First-principles data

MS-PBEl predicts that Cu₄SnSb (P4/mmm, tetragonal) (in the Ag₄SnSb lattice) has a calculated band gap of 0.0 eV.
DFT-PBEsol predicts that Cd₂MgS₂Se (Imm2, orthorhombic) has a volume of 25 Å³/atom.
DFT-r2SCAN predicts that InGaBSb3 (Imm2) has a formation energy of 0.1 eV/atom.
PET-OMAD-S (machine-learned potential) predicts that BaTeSe₂ (P4mm, tetragonal) (ε_biax = +2% in the (001) plane) has an energy relative to the unstrained cell of 8.360 meV/atom and a mean in-plane stress, positive in tension of 2.087 GPa.
N12 predicts that BaRhAs₂ (R3̄m, rhombohedral) has a formation energy of -0.7 eV/atom.
DFT-HSE06 gives CaCd₂PdPt (Cmcm, orthorhombic) (remark: doubtful) a density of states within about 0.2 eV of the Fermi level of 0.270 states/eV per atom.
SevenNet-0 (machine-learned potential) gives RuNi2AgAl4 (P4/mmm) an elastic constant C44 of 51.59 GPa, a Poisson's ratio (Hill average) of 0.399, a longitudinal speed of sound in a polycrystal of 5.464 km/s, a transverse speed of sound in a polycrystal of 2.239 km/s and an elastic Debye temperature of 317.5 K.
DFT-HSE06 gives AgZn₂InO₄ (I4̄2m, tetragonal) (-1% [110] uniaxial strain) a calculated band gap of 1.2 eV.
DFT-PBEsol gives Mg2GaBiO6 (R3) (-4.5% biaxial strain in the (10-10) plane) an energy relative to the unstrained cell of 40.46 meV/atom and a mean in-plane stress, positive in tension of -13.47 GPa.
DFT-PBEsol predicts that ZrAgGa₂ (P4/mmm, tetragonal) has a density of states within about 0.2 eV of the Fermi level of 0.355 states/eV per atom, a mean Fermi velocity of 6.298 10⁵ m/s, a shear modulus (Hill average) of 57.65 GPa, a Young's modulus (Hill average) of 148.7 GPa, an elastic constant C11 of 175.9 GPa and an elastic constant C12 of 88.71 GPa.
PBEsol+D3 predicts that Cs₂SrCl₄ (I4/mmm, tetragonal) has a calculated band gap of 5.0 eV.
DFT-r2SCAN predicts that ordered Mo₀.₃₇₅W₀.₆₂₅ (Pmm2, orthorhombic) has a density of states within about 0.2 eV of the Fermi level of 0.356 states/eV per atom.
HISS gives ScHOSe (P2₁/m, monoclinic) (in the YHOSe lattice) a calculated band gap of 2.9 eV.
r²SCAN+rVV10 predicts that Au₃Cu (P6₃/mmc, hexagonal) has a density of states within about 0.2 eV of the Fermi level of 0.282 states/eV per atom.
rVV10 predicts that AgAuS (P2₁/m, monoclinic) (ε_biax = +2% in the (100) plane) has a lowest optical phonon at the zone centre (negative if imaginary) of 13.55 cm⁻¹.
DFT-r2SCAN gives BiSbNb₂O₈ (Cm, monoclinic) a formation energy of -2.2 eV/atom.
DFT-HSE06 predicts that TaMoCN (P3̄m1, trigonal) has a bulk modulus of 350 GPa.
DFT-PBEsol gives Mg₄Sc₄ZnCu (Cmmm, orthorhombic) a density of states within about 0.2 eV of the Fermi level of 1.088 states/eV per atom.
DFT-PBEsol predicts that Fr2ZnTe2 (Ibam) has an elastic Debye temperature of 94.67 K.
DFT-r2SCAN gives Gd5In (P4/mmm) (remark: doubtful: it relaxed to a cell whose proportions differ from the given one's by over 8%) a transverse speed of sound in a polycrystal of 1.808 km/s and an elastic Debye temperature of 187.7 K.
DFT-HSE06 predicts that Cd4SSe2Te (P-4m2) (at 4 GPa) (remark: without LO-TO splitting) has a highest zone-center phonon of 277 cm-1.
PET-OMat-S+D3(BJ) (machine-learned potential) predicts that InGa₃Te₂Se₂ (R3m, rhombohedral) (ε_biax = +1% in the (0001) plane) has a volume of 29 Å³/atom.
DFT-HSE06 predicts that Nb₂PtPd (P4/mmm, tetragonal) has an elastic constant C33 of 400.7 GPa, an elastic constant C44 of 139.4 GPa and a Poisson's ratio (Hill average) of 0.311.
DFT (LDA) gives B2 LiTl a volume of 19 Å³/atom. Experiment gives it a volume of 20.07 Å³/atom (diffraction).
DFT-PBEsol predicts that Tl₂SBr₃Cl₃ (Fmm2, orthorhombic) (remark: doubtful: the cell and its end members may not have kept one structure) has an energy of mixing from Tl2SCl6 and Tl2SBr6 in the Fm-3m structure of 2.810 meV/atom.
GFN1-xTB (tight binding) predicts that ZnCdTi₄O₁₀ (Amm2, orthorhombic) (remark: doubtful) has a hole mass (harmonic mean over directions) of 2.253 m_e.
vdW-DF2 predicts that MoV (Pm3̄m, cubic) has a formation energy of -0.1 eV/atom.
OFR2 predicts that BaZrSiO₅ (C2/c, monoclinic) has a volume of 14 Å³/atom.
DFT-r2SCAN predicts that Zr3N2 (R-3m) has a volume of 15 Å³/atom.
DFT-PBEsol predicts that NbTaWMo (Cmm2) has a Poisson's ratio (Hill average) of 0.341, a longitudinal speed of sound in a polycrystal of 5.092 km/s, a transverse speed of sound in a polycrystal of 2.499 km/s and an elastic Debye temperature of 329.0 K.
DFT-r2SCAN gives Ca₂Cu₂SbAs (P6̄m2, hexagonal) a density of states within about 0.2 eV of the Fermi level of 0.132 states/eV per atom.
DFT-PBEsol predicts that BaGeO (R-3m) has a bulk modulus of 27 GPa.